Simulation summary

According to revPBE, rhombohedral CoCu (R3̄m) has a net spin moment of 0.84 μ_B/atom. At the RPBE level, rhombohedral SnPbGe₂ (R3m) shows a volume per atom of 33.0 Å³/atom. At the r2SCAN level, tetragonal LiCuIn₂S₄ (I4̄) shows a formation energy per atom of -0.90 eV per atom. At the PBE level, RuNi2Si6 (Immm) shows an average DOS within approximately ±0.2 eV of the Fermi level of 0.238 states/eV per atom. At the PBE level, rhombohedral Hf₃Ge₃N₈ (R3) (remark: doubtful) shows a total (electronic + ionic) dielectric constant of 15.6. According to PET-OMat-S (machine-learned potential), cubic YSe (Fm3̄m) (at the lattice parameters of YS) has a bulk modulus B0 of 132 GPa. As measured, unstrained YSe (Fm-3m) has a bulk modulus of 82 GPa. According to PBE, cubic HfSiO₄ (F4̄3m) (-2.25% biaxial strain parallel to (001), zero out-of-plane strain) has an average nearest-neighbour interatomic distance of 1.659 Å, a min. Hf–1NN distance of 1.907 Å and a longest Hf–neighbour distance in the first coordination sphere of 1.907 Å. According to SCAN, a sheet of SnCdSSe (-0.8% biaxial strain in its plane) (remark: doubtful) has an E_vac − E_CBM of 3.56 eV. At the PBEsol level, Si2C3 (R3m) (at 3 GPa) shows a change in cell volume of -1.650 %. According to PET-OMat-S (machine-learned potential), Na3VAs2Cl2 (Fmm2) has a volume per atom of 29.7 Å³/atom. At the PET-OMAD-S (machine-learned potential) level, orthorhombic TaNb₂C₃ (Immm) (+2% (001) biaxial strain) shows a lowest optical phonon frequency at Γ (imaginary shown as negative) of 105.3 cm^-1. At the PBE level, tetragonal BaCrSb₂ (I4/mmm) (uniaxially strained by +0.75% along [001]) shows a volume per atom of 30.5 Å³/atom. At the PBEsol level, a nanosheet of ordered PtS₀.₅Se₁.₅ (remark: doubtful) shows an electron band mass of 0.35 m_0. At the SevenNet-0 (machine-learned potential) level, tetragonal SbSe₂F (P4₂/mmc) shows a formation energy per atom of -0.27 eV per atom. At the HSE06@PBE level, a nanosheet of ordered In₀.₅Ga₀.₅O shows a theoretical band gap Eg of 1.40 eV. According to PBEsol, rhombohedral InGa₅Sb₆ (R3) has a crystal density of 5.599 g/cc, an average nearest-neighbour interatomic distance of 2.659 Å, a lattice parameter a of 7.545 Å, a cell parameter along the c axis of 21.55 Å and a mean distance between the antimony site and the 4 closest atoms of 2.678 Å. According to PBE+U, hexagonal Eu₂RuGe₃ (P6₃/mmc) has a largest single-site spin moment (m_max) of 6.730 μ_B. According to rev-vdW-DF2, trigonal Ge₂As₂Te₅ (P3̄m1) (uniaxial strain ∥ [112̄0]: +1.5%, transverse dimensions constant) has an average nearest-neighbour interatomic distance of 2.916 Å, a min. As–1NN distance of 2.854 Å and a longest As–neighbour distance in the first coordination sphere of 3.044 Å. At the PBEsol level, Pd2Ni2SiGe3 (Pm) shows a formation energy per atom of -0.47 eV per atom. According to PBEsol, galena (PbS) has an isotropic shear modulus μ (Hill approximation) of 32.93 GPa, a VRH-averaged elastic modulus E of 83.58 GPa, an elastic stiffness constant C11 of 149.8 GPa, an elastic stiffness constant C12 of 15.51 GPa, an elastic stiffness constant C44 of 19.54 GPa and a Poisson's ratio (Voigt–Reuss–Hill average) of 0.269. In the lab, PbS (Fm-3m) shows a shear modulus of 31.9 GPa (295 K, Voigt-Reuss-Hill average of measured elastic constants), a Young's modulus of 83.3 GPa (galena, isotropic mean value for mineral), a C11 of 127 GPa (galena, single crystal, 298 K), a C12 of 29.8 GPa (300 K), a C44 of 25 GPa (single crystal) and a Poisson's ratio of 0.27 (polycrystal, PECS sintered). According to PBE+D3(BJ), Hf2ZrSiSe8 (Amm2) has a longest Hf–neighbour distance in the first coordination sphere of 2.779 Å. According to PET-OMat-S (machine-learned potential), cubic Bi (Fm3̄m) has a volume per atom of 31.2 Å³/atom. Experimentally, Bi (R-3m) has a volume of 35.38 Å³/atom (diffraction). At the PBE level, HfMoCN (P3m1) (-3% biaxial strain in the (0001) plane, other dimensions held) shows a theoretical band gap Eg of 0.00 eV. According to PBEsol, CdAs2O6 (P-31m) has a volume per atom of 11.2 Å³/atom. In experiments on it, the volume is 10.91 Å³/atom (293 K, diffraction). According to r²SCAN+rVV10, monoclinic FeNiP₂Br₂ (Pm) (under 6 GPa pressure) has an average DOS within approximately ±0.2 eV of the Fermi level of 0.505 states/eV per atom. At the r2SCAN level, monoclinic ordered Sc₀.₈In₀.₂N (C2/m) (uniaxially strained by -1.5% along [010]) shows an electron band mass of 0.40 m_0. According to PBE, α-Si3N4 (P31c) (+1% biaxial strain in the (0001) plane, other dimensions held) has an electron band mass of 0.57 m_0. Measurements on Si3N4 (amorphous) find an electron mass of 0.5 m_e (film, approximate value). At the r²SCAN+rVV10 level, monoclinic ordered MoSe₀.₇₅Te₁.₂₅ (Pm) (remark: doubtful: the average over energy may be far from the value at the Fermi level itself, and can even change the other way) shows an average DOS within approximately ±0.4 eV of the Fermi level of 0.312 states/eV per atom. At the LDA+U level, orthorhombic FeSbO₄ (Cmmm) shows a net spin moment of 0.00 μ_B/atom. According to PBEsol, petedunnite (CaZnSi2O6) (C2/c) (+2.25% shear strain between [100] and [010]) has a directionally averaged hole effective mass (harmonic mean) of 2.509 m_0, an E_strained − E_unstrained of 0.908 meV atom⁻¹ and a shearing stress of 1.159 GPa. According to PET-OMAD-S (machine-learned potential), trigonal NbMo₃N₄ (P3̄m1) has a formation energy per atom of -0.76 eV per atom. At the PBE level, tetragonal ordered AlP₀.₅Sb₀.₅ (P4̄m2) (remark: without LO-TO splitting) shows a highest-frequency Γ mode without LO–TO splitting of 373 cm^-1.